Calculated properties

We ran r2SCAN+rVV10 on mercury sulfide (C2/c) (temperature: 300) and found that its κph ∥ c (300 K, BTE, r2SCAN) is 1.23 W/(m K).
When PbGeS₂ (P2₁/c) (temperature: 300) is calculated with r2SCAN+rVV10, the κph ∥ c (300 K, BTE, r2SCAN) is 1.76 W/(m K).
We ran DFT-r2SCAN on KLuMg₆Se₄S₄ (P-3m1) (temperature: 300) and found that its κph ∥ c (300 K, BTE, r2SCAN) is 1.78 W/(m K).
We ran DFT-r2SCAN on LiAlO2 (I-42d) (temperature: 300) and found that its κph ∥ c (300 K, BTE, r2SCAN) is 37.56 W/(m K). Measurements on LiAlO2 (P41212) find a thermal conductivity of 13.5 W/(m K) (300 K, experimental value quoted from Ortiz et al.).
We ran DFT-r2SCAN on GaAl₃As₄ (P-43m) (temperature: 300) and found that its κph ∥ c (300 K, BTE, r2SCAN) is 48.66 W/(m K).
We ran r2SCAN+rVV10 on LaBiOSe₂ (R-3m) (temperature: 300, grain: 50) and found that its κph ∥ c (300 K, BTE, r2SCAN) is 1.17 W/(m K) and its r²SCAN+vdW ratio κph(50 nm grains)/κph(bulk) at 300 K is 57 %.
When Be4GeTe5 (P3m1) (temperature: 300) is calculated with r2SCAN+rVV10, the κph ∥ c (300 K, BTE, r2SCAN) is 3.96 W/(m K).
When R-niobium pentoxide (temperature: 300) is calculated with DFT-r2SCAN, the κph ∥ c (300 K, BTE, r2SCAN) is 10.42 W/(m K). When Nb2O5 (amorphous) is measured, the thermal conductivity is 1.1 W/(m K) (film, 298 K, after heating to 500 C, picosecond thermoreflectance).
We ran DFT-r2SCAN on Li₂CuVSe₂S₂ (P2) (temperature: 300) and found that its κph ∥ c (300 K, BTE, r2SCAN) is 6.90 W/(m K).
When Co₃RhO₆ (R3) (temperature: 300, grain: 20) is calculated with DFT-r2SCAN, the κph ∥ c (300 K, BTE, r2SCAN) is 62.50 W/(m K).
When PtTiO₄ (I4₁md) (temperature: 300) is calculated with DFT-r2SCAN, the κph ∥ c (300 K, BTE, r2SCAN) is 16.50 W/(m K).
We ran DFT-r2SCAN on ZnBeTe2 (I-42d) (temperature: 300) and found that its κph ∥ c (300 K, BTE, r2SCAN) is 15.12 W/(m K).
We ran DFT-r2SCAN on gallium(II) sulfide (P2/m) (temperature: 300) and found that its κph ∥ c (300 K, BTE, r2SCAN) is 5.49 W/(m K). In the lab, GaS (P63/mmc) shows a thermal conductivity of 10 W/(m K) (single crystal, in the basal plane, 295 K, steady-state heat flow).
We ran DFT-r2SCAN on Cu2ZnSiSe4 (I-4) (temperature: 300) and found that its κph ∥ c (300 K, BTE, r2SCAN) is 4.78 W/(m K).
We ran DFT-r2SCAN on PaNb₃O₆ (R-3) (temperature: 300, grain: 50) and found that its κph ∥ c (300 K, BTE, r2SCAN) is 8.96 W/(m K).
We ran r2SCAN+rVV10 on TlTaW₂Se₆ (P-62m) (temperature: 300) and found that its κph ∥ c (300 K, BTE, r2SCAN) is 0.68 W/(m K).
When LiInSb4 (F222) (temperature: 300) is calculated with r2SCAN+rVV10, the κph ∥ c (300 K, BTE, r2SCAN) is 3.34 W/(m K).
When La₄BiO₄I (C2/m) (temperature: 300) is calculated with DFT-r2SCAN, the κph ∥ c (300 K, BTE, r2SCAN) is 3.01 W/(m K).
When orthorhombic beryllium silicon nitride (Pna2₁) (temperature: 300, grain: 20) is calculated with DFT-r2SCAN, the κph ∥ c (300 K, BTE, r2SCAN) is 147.99 W/(m K).
We ran DFT-r2SCAN on ZnPd₃O₇ (R-3) (temperature: 300) and found that its κph ∥ c (300 K, BTE, r2SCAN) is 8.08 W/(m K).
We ran r2SCAN+rVV10 on rhombohedral Bi2Te3 (R-3m) (temperature: 300) and found that its κph ∥ c (300 K, BTE, r2SCAN) is 0.75 W/(m K). In experiments on it, the thermal conductivity is 1.01 W/(m K) (single crystal, along c, lattice part).
We ran r2SCAN+rVV10 on ZnBe3Se4 (P-43m) (temperature: 300) and found that its κph ∥ c (300 K, BTE, r2SCAN) is 29.43 W/(m K).
When CsHgGaTe₃ (C2/c) (temperature: 300) is calculated with DFT-r2SCAN, the κph ∥ c (300 K, BTE, r2SCAN) is 0.16 W/(m K).
When zinc-blende ZnSe (F-43m) (temperature: 300) is calculated with DFT-r2SCAN, the κph ∥ c (300 K, BTE, r2SCAN) is 19.69 W/(m K). In the lab, it shows a thermal conductivity of 19 W/(m K) (298 K).
When KNaGa₂Sb₈ (Pmn2₁) (temperature: 300) is calculated with r2SCAN+rVV10, the κph ∥ c (300 K, BTE, r2SCAN) is 0.39 W/(m K).
We ran DFT-r2SCAN on YTiSbO6 (P312) (temperature: 300) and found that its κph ∥ c (300 K, BTE, r2SCAN) is 7.44 W/(m K).
When AgBeAlO₃ (P3m1) (temperature: 300, grain: 20) is calculated with DFT-r2SCAN, the κph ∥ c (300 K, BTE, r2SCAN) is 24.42 W/(m K).
We ran DFT-r2SCAN on MgW₆O₁₂ (R3) (temperature: 300) and found that its κph ∥ c (300 K, BTE, r2SCAN) is 15.21 W/(m K).
When sulvanite-type Cu3VTe4 (P-43m) (temperature: 300) is calculated with DFT-r2SCAN, the κph ∥ c (300 K, BTE, r2SCAN) is 6.43 W/(m K).
We ran DFT-r2SCAN on Ga₂SiS (I-42d) (temperature: 300) and found that its κph ∥ c (300 K, BTE, r2SCAN) is 13.84 W/(m K).
When HfSiO4 (I41/amd) (temperature: 300) is calculated with DFT-r2SCAN, the κph ∥ c (300 K, BTE, r2SCAN) is 22.26 W/(m K). As measured, it has a thermal conductivity of 13.3 W/(m K) (polycrystal, 97.6% dense, 303 K, laser flash and hot disk).
When Ba₂SrC₄N₂ (P2₁/c) (temperature: 300) is calculated with DFT-r2SCAN, the κph ∥ c (300 K, BTE, r2SCAN) is 1.38 W/(m K).